DFT results

cubic Cs2O12Sr2W3 [P213]; DFT (r2SCAN); ρ: 4.60 g cm⁻³; decomposition energy ΔE_d (compound minus competing phases): 51 meV atom⁻¹; cohesive energy: 5.96 eV atom⁻¹
CaAgSb [F-43m]; a learned potential, at 300 K with vibrations, on a structure that the potential relaxed and DFT didn't; volume at 300 K from a machine-learned potential including vibrational effects: 25.90 Å³ per atom; vs lab value: CaAgSb (Pnma): volume = 24.75 Å³/atom (diffraction)